Computed values

## (100)-oriented ordered In0.8Ga0.2As surface (I-4, tetragonal), 9.5 Å film
HSE06 results
calculated direct band gap: 1.356 eV
experiment: In0.8Ga0.2As (alloy, zinc blende, F-43m): band gap = 0.51 eV (film, 300 K, photoluminescence)

## Na2TiGeO5 (P4/nmm), Ga substituting for Ge, 1 in 4
PBEsol results
substitution energy E_sub: 1.89 eV

## In3Ga3SeTe5 (Cm, monoclinic), 2D sheet, 1 layer
HSE06+D3 results
cleavage energy E_cl: 0.18 J/m2

## BeCdHgTe3 (Cm, monoclinic), neutral Be monovacancy, 36-atom cell
r²SCAN results
average outward displacement of the defect's nearest neighbors: -0.029 Å
maximum change in position of a host atom: 0.204 Å

## MgHgTe2 (P3m1), Ag substituting for Mg, 1 in 9
HSE06 results
calculated largest E_g near the Fermi energy: 0.913 eV
calculated electronic gap between occupied and empty levels: 0.000 eV

## SrAg2BiF8 (P-1, triclinic), neutral F monovacancy (next to 1 Ag), 36-atom cell
r2SCAN+SOC results
density of states N(E) averaged over approximately E_F ± 0.4 eV: 0.501 states/eV per atom

## CrFePt6 (P4/mmm, tetragonal), Ru dopant on a Fe site, 1 in 4
PBEsol results
remark: doubtful
density of states N(E) averaged over approximately E_F ± 0.4 eV: 1.231 states/eV per atom
electron spin polarization in an energy window around E_F: 13.41 %
net μ_spin per cell: 22.08 Bohr magnetons
maximum spin magnetic moment on a single atom: 3.216 Bohr magnetons

## (110)-oriented Ni2AuCu surface (P4mm, tetragonal), 7.7 Å film
HSE06 results
magnetic moment: 0.45 μB/atom

## NaSe (P63/mmc), (11-20) surface, 7.0 Å film
r²SCAN results
surface energy per unit area: 0.40 J/m2

## α-B (R-3m, rhombohedral), Be on a lattice site (6-fold site), 8.33% Be
PBEsol results
remark: doubtful: the moment doesn't fit the electron count, so bands are partly filled on this k-mesh
net μ_spin per cell: 0.517 Bohr magnetons
maximum spin magnetic moment on a single atom: 0.051 Bohr magnetons

## WMo3S2Se6 (Pmm2, orthorhombic), vanadium dopant on a Mo site (site 2 of 3), 1 in 6
HSE06 results
calculated largest E_g near the Fermi energy: 0.911 eV
calculated electronic gap between occupied and empty levels: 0.000 eV

## In6AlAs5Sb2 (P1, triclinic), neutral native In interstitial, 28-atom cell, from the pure elements
r²SCAN results
remark: doubtful
ΔE_f: 2.77 eV